Simulation summary

crystal & symmetry & system & method & remark & result & experiment \\
\hline
Zr3N2O3 & Cmc2_1, orthorhombic & -1.5% equibiaxial strain in (001) & r²SCAN & - & unit cell dimension a 3.908 angstrom; lattice constant b 10.59 angstrom; unit-cell parameter c 10.93 angstrom; density 5.138 g/cm³; mean nearest-neighbour distance 2.058 angstrom; minimum distance from N to its nearest neighbors 2.028 angstrom & - \\
In2AlN3 & Cmc21 & - & PBE & doubtful: it includes the strain energy of another functional's geometry & formation enthalpy -0.50 eV/atom & - \\
TlNaPb2I6 & P4/mmm & - & PET-MAD-S 1.6 (machine-learned potential) & without LO-TO splitting & top zone-centre optical mode 128 cm^-1 & - \\
PbGeCSi & R3m, rhombohedral & - & SevenNet-l3i5 (machine-learned potential) & - & frequency of the lowest Γ-point optical mode (negative values denote imaginary frequencies) 27.42 cm^-1 & - \\
zinc metasilicate (ZnSiO3) & R32, rhombohedral & +1% equibiaxial strain in (0001) & MACE-MPA-0 (machine-learned potential) & - & strain energy 2.566 meV/atom; mean in-plane normal stress in the tension-positive convention 4.373 GPa & - \\
ScInGa2S6 & P-3m1 & - & PBEsol & - & average electron effective mass 0.23 m_0 & - \\
LaBi3O8 & Cm & +1.5% biaxial strain in the (100) plane & PBEsol & - & strain energy 3.833 meV/atom; mean in-plane normal stress in the tension-positive convention 2.905 GPa & - \\
Ru5Si3 & Pbam, orthorhombic & +0.8% equibiaxial strain in (001) & PBEsol & - & unit cell dimension a 5.249 angstrom; lattice constant b 9.846 angstrom; unit-cell parameter c 3.984 angstrom; density 9.508 g/cm³; mean nearest-neighbour distance 2.424 angstrom; minimum distance from Si to its nearest neighbors 2.381 angstrom & - \\
ordered K0.5Na0.5I & R-3m, rhombohedral & -3% equibiaxial strain in (0001) & PET-MAD-S 1.6 (machine-learned potential) & - & strain energy 5.118 meV/atom; mean in-plane normal stress in the tension-positive convention -0.713 GPa & - \\
Sn2SSe3 & P3m1 & - & PBE+D3(BJ) & - & formation enthalpy -0.18 eV/atom & - \\
Mg7Zr & Fm-3m, cubic & - & MACE-MPA-0 (machine-learned potential) & - & formation enthalpy 0.04 eV/atom & - \\
CsInNb2O7 & P4/mmm, tetragonal & - & r²SCAN & - & density 5.399 g/cm³; mean nearest-neighbour distance 2.095 angstrom; unit cell dimension a 3.857 angstrom; unit-cell parameter c 11.28 angstrom; mean distance between the indium site and the 12 closest atoms 2.640 angstrom & - \\
14H-silicon carbide & - & +1.5% equibiaxial strain in (10-10) & GFN1-xTB (tight binding) & - & volume 11.5 A^3/atom & unstrained SiC (P3m1): volume = 10.35 Å³/atom (diffraction) \\
Ag2CoAl & Fm-3m, cubic & - & r2SCAN+rVV10 & - & total magnetic moment per atom 0.41 μB per atom & - \\
CoAgInSb & Pmn2_1, orthorhombic & - & PET-OMat-S (machine-learned potential) & without LO-TO splitting & top zone-centre optical mode 232 cm^-1 & - \\
water (H2O) & Cmc2_1, orthorhombic & - & PBE+D3(BJ) & - & formation enthalpy -1.08 eV/atom & H2O (ice, P63/mmc): formation enthalpy = -292.72 kJ/mol, or -1.0113 eV/atom (298 K) \\
BaCaRu2O6 & I-42m & on the lattice of SrCaRu2O6 & PBE & - & DOS within ~0.2 eV of E_F 0.447 states/eV per atom; DOS spin polarization near E_F -36.34 %; maximum local spin moment 1.276 μB & - \\
Ga3Sb2PAs4 & R3m & - & PET-OMat-S (machine-learned potential) & - & formation enthalpy -0.04 eV/atom & - \\
calcium orthostannate (Ca2SnO4) & Pbam, orthorhombic & -1% uniaxial deformation along [001] & rigid-ion Morse (force field) & - & frequency of the lowest Γ-point optical mode (negative values denote imaginary frequencies) 94.02 cm^-1 & - \\
HfVTi2O8 & Cmm2, orthorhombic & +0.5% equibiaxial strain in (100) & PBEsol & - & volume 10.9 A^3/atom & - \\
Ti2Ta2Co5Ni & P4mm, tetragonal & +2% uniaxial deformation along [001] & PBEsol & - & total magnetic moment per atom 0.38 μB per atom & - \\
Zn2PI & P-6m2, hexagonal & - & r2SCAN+SOC & - & D(E_F) 0.161 states/eV per atom; average band velocity magnitude at E_F 4.876 10⁵ m/s & - \\
Pt3Al4 & C2/m & - & PBEsol & - & density 9.600 g/cm³; mean nearest-neighbour distance 2.466 angstrom; average distance from the Pt site to its first coordination shell 2.679 angstrom & - \\
LiAg2 & Fd-3m, cubic & - & vdW-DF-cx & - & DOS within ~0.2 eV of E_F 0.315 states/eV per atom & - \\